First-principles data

crystal & symmetry & case & theory & result & observed \\
\hline
tetragonal FeCo2Zn & P4/mmm, tetragonal & - & GGA-PBE & formation enthalpy 0.0 eV/atom & - \\
tetragonal InAlN2 (110) & I-42d, tetragonal & 10.0 Å thick & GGA-PBEsol & average nearest-neighbor distance 1.922 angstrom; height difference between the highest and lowest nuclei in the film 8.663 angstrom; minimum interatomic distance 1.798 angstrom & - \\
orthorhombic Mg2ZnO3 (001) & Immm, orthorhombic & 9.1 Å thick & GGA-PBEsol & electron affinity (EA) 3.1 eV & - \\
2H-WS2 & - & free-standing 2D crystal, 4-layer stack & rev-vdW-DF2 & electron affinity (EA) 4.3 eV & WS2 (R3m): electron affinity = 3.62 eV (film, 1 layer, inverse photoemission with UPS) \\